alpha-MnAs (P63/mmc): calculated and measured properties

C13
- calculated, r²SCAN: 38 GPa
- experiment: 14 GPa (single crystal, inverted from compliances measured by Dörfler and Bärner)

Band gap
- calculated, AM05: 0.00 eV
- calculated, optB88-vdW: 0.00 eV
- calculated, PW91: 0.00 eV
- calculated, rSCAN: 0.00 eV
- calculated, GGA-PBEsol: 0.00 eV
- calculated, rVV10: 0.00 eV
- calculated, OFR2: 0.00 eV
- calculated, HSE: 0.00 eV
- calculated, r2SCAN+rVV10: 0.00 eV
- calculated, SCAN: 0.00 eV
- calculated, LAK: 0.00 eV
- calculated, GGA-PBE: 0.00 eV
- calculated, r²SCAN: 0.00 eV
- experiment: 0 eV (metallic, no gap)

Net moment
- calculated, LDA: 1.282 μB/atom
- calculated, r2SCAN+D3: 1.8 μB/atom
- calculated, GGA-PBE: 1.43 μB/atom
- calculated, optB86b-vdW: 1.365 μB/atom
- calculated, rVV10: 1.371 μB/atom
- calculated, HSE06+D3: 1.99 μB/atom
- calculated, r2SCAN0: 2 μB/atom
- calculated, BEEF-vdW: 1.635 μB/atom
- calculated, OFR2: 1.53 μB/atom
- calculated, GGA-PBEsol: 1.393 μB/atom
- calculated, SCAN: 1.713 μB/atom
- calculated, r²SCAN: 1.83 μB/atom
- calculated, MS2: 1.62 μB/atom
- calculated, HSE: 2.005 μB/atom
- experiment: 1.7 μB (saturation moment per atom, hexagonal NiAs-type, single crystal, 0 K, magnetization)
- experiment: 1.8 μB (saturation moment per atom, polycrystal, 2 K, SQUID magnetometry)